Measurements on Cd0.5Zn0.5S0.5Se0.5 (wurtzite, P63mc) find a band gap of 2.43 eV (film, 300 K, optical transmission).
Q: What does HSE06 give for CdZnSSe (space group Pmn21)?
A: The theoretical band gap is 2.27 eV.

Q: What does r2SCAN give for tetragonal PdCu5Ti2 (space group I4/mmm, no. 139)?
A: The theoretical band gap is 0.00 eV.

Task: estimate the HISS result for orthorhombic BSeCl (space group Amm2, no. 38) (+1% uniaxial deformation along [010]).
Answer: theoretical band gap 3.36 eV

Q: What does RS-DDH give for monoclinic Cd2Cs2SSe2 (space group C2/m, no. 12)?
A: The theoretical band gap is 2.88 eV.